At the SevenNet-l3i5 (machine-learned potential) level, Co2RhNiP2 (P-62m, no. 189) (remark: without LO-TO splitting) shows a highest zone-center phonon of 462 cm⁻¹. According to PBE+D3(BJ), 1T-HfS2 (P-3m1) (remark: without LO-TO splitting) has a highest zone-center phonon of 333 cm⁻¹. In the lab, HfS2 (P-3m1) shows a highest zone-centre phonon of 338 cm⁻¹ (Raman at room temperature). At the SevenNet-0 (machine-learned potential) level, SrCaCr2Bi4 (P4mm, no. 99) (remark: not the ground state; without LO-TO splitting) shows a highest zone-center phonon of 139 cm⁻¹. At the GFN1-xTB (tight binding) level, SiGe (R-3m, no. 166) (biaxial ε∥ = -1.5%, (11-20) plane) (remark: without LO-TO splitting) shows a highest zone-center phonon of 412 cm⁻¹. As measured, Si0.5Ge0.5 (diamond-type random alloy, Fd-3m) has a highest zone-centre phonon of 490 cm⁻¹ (film, 300 K, Raman scattering). According to DFT-PBEsol, KH2PO3S (Cm, no. 8) (remark: without LO-TO splitting) has a highest zone-center phonon of 2271 cm⁻¹. At the PET-OMat-S (machine-learned potential) level, InGa2N2As (P3m1, no. 156) (remark: without LO-TO splitting) shows a highest zone-center phonon of 598 cm⁻¹. At the DFT-PBE level, Cd6S5Se (P3m1, no. 156) (remark: without LO-TO splitting) shows a highest zone-center phonon of 289 cm⁻¹. At the DFT-PBE level, CrNi6Al (P4/mmm, no. 123) (remark: without LO-TO splitting) shows a highest zone-center phonon of 320 cm⁻¹. At the BLYP level, Pb2TeS (P-4m2, no. 115) (remark: without LO-TO splitting) shows a highest zone-center phonon of 172 cm⁻¹. At the DFT (r2SCAN) level, Li2MgZrO4 (I-4m2, no. 119) (+1.6% axial strain along [001] at fixed cross-section) (remark: without LO-TO splitting) shows a highest zone-center phonon of 540 cm⁻¹. According to DFT-PBEsol, Cs2SnI6 (cesium tin(IV) iodide) (Fm-3m, no. 225) (remark: without LO-TO splitting) has a highest zone-center phonon of 157 cm⁻¹. At the PBE+U level, Pb2HfTiO6 (Fm-3m, no. 225) (remark: without LO-TO splitting) shows a highest zone-center phonon of 796 cm⁻¹. According to PET-OMAD-S (machine-learned potential), YScB4N6 (Cm, no. 8) (remark: without LO-TO splitting) has a highest zone-center phonon of 1067 cm⁻¹. At the DFT (r2SCAN) level, a nanosheet of PdTe2 (palladium ditelluride) (ε_biax = -1% in plane) (remark: without LO-TO splitting) shows a highest zone-center phonon of 220 cm⁻¹. According to SevenNet-l3i5 (machine-learned potential), Ge2SnTiO6 (Pmm2, no. 25) (remark: without LO-TO splitting) has a highest zone-center phonon of 877 cm⁻¹. At the DFT-PBEsol level, L12 Pd3Sn (Pm-3m, no. 221) (remark: without LO-TO splitting) shows a highest zone-center phonon of 207 cm⁻¹. At the PET-MAD-S 1.6 (machine-learned potential) level, rock-salt VN (Fm-3m) (remark: without LO-TO splitting) shows a highest zone-center phonon of 352 cm⁻¹. According to DFT-PBEsol, CuAu-I-type Ga2SbAs (remark: without LO-TO splitting) has a highest zone-center phonon of 237 cm⁻¹. At the DFT-PBE level, Ca3SbN (Pm-3m) (-2% uniaxial strain along [110]) (remark: without LO-TO splitting) shows a highest zone-center phonon of 335 cm⁻¹. According to GFN1-xTB (tight binding), Mo3TiSe8 (Pmm2, no. 25) (remark: without LO-TO splitting) has a highest zone-center phonon of 285 cm⁻¹. At the DFT-PBEsol level, Al3PAs2 (Cmc21, no. 36) (uniaxially strained by +3% along [010]) (remark: without LO-TO splitting) shows a highest zone-center phonon of 407 cm⁻¹. According to SevenNet-l3i5 (machine-learned potential), Cu2PN2Br (P-6m2, no. 187) (remark: doubtful: it relaxed to a cell whose proportions differ from the given one's by over 8%; without LO-TO splitting) has a highest zone-center phonon of 871 cm⁻¹. According to MACE-MPA-0 (machine-learned potential), Ga6AlP4As3 (R3m) (remark: without LO-TO splitting) has a highest zone-center phonon of 420 cm⁻¹. According to DFT-PBEsol, Na3NbO8 (I-42m, no. 121) (remark: without LO-TO splitting) has a highest zone-center phonon of 906 cm⁻¹. According to DFT-PBEsol, CuInF4 (C2/m) (-2.4% biaxial strain in the (001) plane, other dimensions held) (remark: without LO-TO splitting) has a highest zone-center phonon of 469 cm⁻¹. At the DFT-PBE level, PbCdTe2 (P3m1) (remark: without LO-TO splitting) shows a highest zone-center phonon of 130 cm⁻¹. At the r2SCAN+D3(BJ) level, chalcopyrite LiInS2 (I-42d) (remark: without LO-TO splitting) shows a highest zone-center phonon of 393 cm⁻¹. In experiments on LiInS2 (Pna21), the highest zone-centre phonon is 400 cm⁻¹ (at room temperature, by infrared reflectivity, on a single crystal). According to DFT-PBE, rutile titanium dioxide (P42/mnm, no. 136) (uniaxially strained by -1.6% along [001]) (remark: without LO-TO splitting) has a highest zone-center phonon of 773 cm⁻¹. In experiments on unstrained TiO2 (rutile, P42/mnm), the highest zone-centre phonon is 24.78 THz (B2g mode, Raman scattering). At the GFN1-xTB (tight binding) level, wurtzite aluminum arsenide (P63mc, no. 186) (biaxial ε∥ = +3%, (0001) plane) (remark: without LO-TO splitting) shows a highest zone-center phonon of 333 cm⁻¹. Measurements on unstrained AlAs (zinc blende, F-43m) find a highest zone-centre phonon of 363 cm⁻¹ (Raman). According to PET-MAD-S 1.6 (machine-learned potential), Ta3Al5 (Pmmm, no. 47) (remark: without LO-TO splitting) has a highest zone-center phonon of 364 cm⁻¹. At the PET-MAD-S 1.6 (machine-learned potential) level, K2Sn2PSb (P3m1, no. 156) (remark: without LO-TO splitting) shows a highest zone-center phonon of 271 cm⁻¹. At the SevenNet-l3i5+D3(BJ) (machine-learned potential) level, InAlS3 (Cm) (remark: without LO-TO splitting) shows a highest zone-center phonon of 432 cm⁻¹.